Computed values

At the SOGGA level, CoSc2O (R-3m) shows a volume per atom of 13.2 Å³ per atom.

At the DFT-LDA level, alpha-SnSe (Pnma) shows a volume per atom of 25.9 Å³ per atom. Experiment gives SnSe (Fm-3m) a volume of 27.27 Å³/atom (diffraction).

At the EAM (force field) level, ZrPd8 (I4/mmm) (external pressure of 2 GPa) shows a volume per atom of 15.5 Å³ per atom.

According to SevenNet-l3i5 (machine-learned potential), AgSbTe2 (R-3m) has a volume per atom of 28.7 Å³ per atom. Measurements on AgSbTe2 (P4/mmm) find a volume of 27.91 Å³/atom (293 K, diffraction).